compound; symmetry; case; observed; method; remark; result
BaIrIn2; Cmcm; +1% equibiaxial strain in (001); unstrained BaIrIn2 (Cmcm): volume = 25.71 Å³/atom (diffraction); r2SCAN; -; volume 27 Å³ per atom
Ag4Au5Zn; P2/m; +0.5% uniaxial strain along [100]; -; HSE06; -; volume 17 Å³ per atom
Ba2SiS4; Ama2; -; -; HSE06; -; theoretical bandgap energy 4.1 eV
MoWCo4Ni2; Cmmm; +2.4% equibiaxial strain in (010); -; MACE-MPA-0 (machine-learned potential); -; "strain-induced change in total energy 15.68 meV/atom; direction-averaged in-plane stress σ_ip (positive for tension) 7.902 GPa"
MoReTe4; P-6m2; at 2 gigapascals; -; r2SCAN+rVV10; -; ΔV/V -4.960 %
Cr4CoRh; F-43m; -; -; AM05; -; theoretical bandgap energy 0.0 eV
Pd2Cu7Sn3; Imm2; lattice fixed to that of Ni2Cu7Sn3; -; HSE06; -; density of states within about 0.4 eV of the Fermi energy 0.237 states/eV per atom
Mn6FeInO2; Fm-3m; -3.6% equibiaxial strain in (001); -; r2SCAN; -; "density ρ 6.689 g/cm³; average nearest-neighbor distance 2.167 Å; distance from indium to the closest atom in its first coordination shell 2.794 Å; first-shell In bond distance (max.) 2.895 Å; ε_zz (z normal to the (001) plane) 3.208 %"
Y2NBi; P4/nmm; shear strain of +6.75% between the [100] and [001] directions; -; PET-MAD-S 1.6 (machine-learned potential); -; "strain-induced change in total energy 7.261 meV/atom; tangential stress 1.559 GPa"
Nb3Co2Rh; Cm; -; -; r2SCAN; -; "distance from rhodium to the closest atom in its first coordination shell 2.662 Å; first-shell Rh bond distance (max.) 2.909 Å"
La3B2C2N2; C2/m; -1% equibiaxial strain in (100); -; CHGNet 0.3.0 (machine-learned potential); -; volume 16 Å³ per atom
GaAl4N2As3; I-4m2; at 6 gigapascals; -; HSE06; -; volume 16 Å³ per atom
Zr4V4SiGe3; Pm; -; -; PBEsol; -; lowest zone-centre optic mode frequency (negative when imaginary) 115.9 cm^-1
Cd3BeTe4; R3m; -; -; PBEsol; -; electron band mass 0.09 m₀
9R-BaRuO3; -; under uniaxial strain of -0.75% in the [1-100] direction; -; r2SCAN; -; average strain perpendicular to the loading direction 0.211 %
WVSSe2Te; P3m1; lattice fixed to that of WMoSSe2Te; -; rev-vdW-DF2; -; "average nearest-neighbor distance 2.541 Å; average distance from the V site to its 6 nearest neighbors 2.449 Å"
Sn6Se5S; P-62m; -; -; MACE-MPA-0 (machine-learned potential); -; lowest zone-centre optic mode frequency (negative when imaginary) -69.92 cm^-1
Mg2Mn2S3Te; R3m; lattice fixed to that of Mg2Hg2S3Te; -; r2SCAN; -; maximum site-projected spin moment 4.506 μ_B
BiAsS4; I-4; -; -; PBEsol; -; lowest zone-centre optic mode frequency (negative when imaginary) 38.37 cm^-1
ZrNb4; C2/m; -; -; vdW-DF2; -; volume 20 Å³ per atom
TiNbMo14; Cmmm; under uniaxial strain of +1.5% in the [001] direction; -; PBEsol; doubtful; strain-induced change in total energy 2.994 meV/atom
S; P3221; +3% equibiaxial strain in (11-20); -; rev-vdW-DF2; doubtful: it relaxed to a cell whose proportions differ from the given one's by over 8%; "directional harmonic mean hole mass ⟨1/m_h*⟩⁻¹ 1.388 m₀; strain-induced change in total energy 9.334 meV/atom; direction-averaged in-plane stress σ_ip (positive for tension) 2.033 GPa"
Pb2MnZnO2SeS; P3m1; -; -; HSE06; -; magnetization M 0.6 μB per atom
Zr3Pd4As4; I-42m; -; -; r2SCAN; -; directional harmonic mean hole mass ⟨1/m_h*⟩⁻¹ 0.316 m₀
Pb3GeSe4; C2/m; -; -; PET-MAD-S 1.6 (machine-learned potential); doubtful: it includes the strain energy of another functional's geometry; heat of formation -0.4 eV/atom
CsTlRuBr6; F-43m; -; -; r2SCAN; -; magnetization M 0.2 μB per atom
Ba2Au5Sb2P; P-4m2; -; -; HSE06; doubtful; density of states within about 0.2 eV of the Fermi energy 0.239 states/eV per atom
C3H2F6O4S2; P21; at 1 gigapascals; -; sX-LDA; -; theoretical bandgap energy 7.0 eV
Ba3As2S8; P-3m1; -1.5% equibiaxial strain in (0001); -; HSE06; -; electron band mass 0.39 m₀
AgNCO; Cm; -; -; r2SCAN+D3(BJ); -; volume 14 Å³ per atom
MnPdSeS3; Cm; lattice fixed to that of MnNiSeS3; -; HSE06; -; magnetization M 0.5 μB per atom
Rh2I5Br; Cm; -; -; LDA; -; volume 30 Å³ per atom